Calculated properties

Compound  Space group  Case  Functional  Remark  Vacuum work function [eV]  measured
CoFe  -  slab model of the (010) surface, t_film ≈ 8 Å, surface ∥ parent {110}_cubic, outermost Fe → Mn  PBEsol  -  4.94  -
Zr3Al  -  (111) film, about 8 Å thick, with Tl for the outermost Al  PBEsol  -  4.17  -
1T-TiSe2  -  nanosheet, 1L  optB88-vdW  -  5.48  -
B2 ScRu  Pm-3m  (110) surface, 11.2 Å film  PBEsol  -  4.15  -
NbC  -  slab model of the (001) surface, approximately 11 Å thick, with Ta on the outermost Nb sites  PBE  -  3.69  -
tetragonal Au3Cu  P4/mmm  (110) slab, 8.1-Å-thick slab  rev-vdW-DF2  -  5.33  -
orthorhombic HfTiGe2  Amm2  (010) slab, 5.7-Å-thick slab  MS2  -  4.11  -
Fe2Co5  -  slab model of the (100) surface, t_film ≈ 8 Å, surface ∥ parent {310}_cubic, outermost Fe → Mn  PBE  -  4.00  -
trigonal MoCrC2  P-3m1  (10-10) slab, 7.3-Å-thick slab  PBE  doubtful  4.55  -
TiRuO4  Cmmm  (010) surface, 13.2 Å film  PBEsol  -  5.67  -
orthorhombic HfTiGe2Si2  F222  (110) slab, 8.6-Å-thick slab  LDA  -  4.26  -
MnFe2Co  Imm2  (010) surface, 4.0 Å film  PBE  -  4.59  -
Nb2STeSe2  -  nanosheet  PBEsol  -  5.38  -
orthorhombic MnP  Pnma  (100) slab, 5.1-Å-thick slab  WC  -  4.92  -
monoclinic Ni3Sn4  C2/m  (110) slab, 7.7-Å-thick slab  optB88-vdW  -  4.44  -
CoCuAl2  Pmc21  (010) surface, 15.3 Å film  PBE  -  4.46  -
MnP-type IrSi  Pnma  (001) slab, 12.5-Å-thick slab  rVV10  -  4.95  IrSi (Pnma): work function 5.08 eV (photoemission in UHV)
ZnZr2  I4/mmm  (101) surface, 9.5 Å film  PBE  -  3.30  -
orthorhombic CoNiGeSi  Pmn2_1  (010) slab, 10.7-Å-thick slab  PBE  -  4.69  -
tetragonal SrAg2Sn2  I4/mmm  (100) slab, 9.2-Å-thick slab  vdW-DF2  -  3.74  -
monoclinic AgO  -  (001) slab, 8.1-Å-thick slab  PBE+D3(BJ)  -  5.97  -
Sn2GeS2Se4  -  As substituting for Se (site 1 of 4) in a sheet, 8.33% As  PBEsol  doubtful  5.01  -
tetragonal Si3C2Ge  I-4m2  (100) slab, 9.8-Å-thick slab  PBE  -  4.49  -
cubic RuCuAl  F-43m  (110) slab, 9.9-Å-thick slab  r2SCAN  -  3.75  -